PBEsol predicts that Na_W in tungsten diphosphide (Cmc2_1, no. 36) (1 of 12 replaced) has an electronic DOS in a window of about ±0.4 eV centered on the Fermi energy of 0.227 states/eV per atom.
r2SCAN+D3(BJ) gives H2P2ZrO6 (P-3, no. 147) a volume per atom of 12 A^3/atom. Experiment gives H2P2ZrO6 (P-3m1) a volume of 12.89 Å³/atom (diffraction).
PBEsol gives CaSr5 (Pmmn, no. 59) a volume per atom of 50 A^3/atom.
PBEsol gives the (100) surface of RuAsSe (P21/c) (11.2 Å film) a surface energy per unit area of 1.2 J/m2.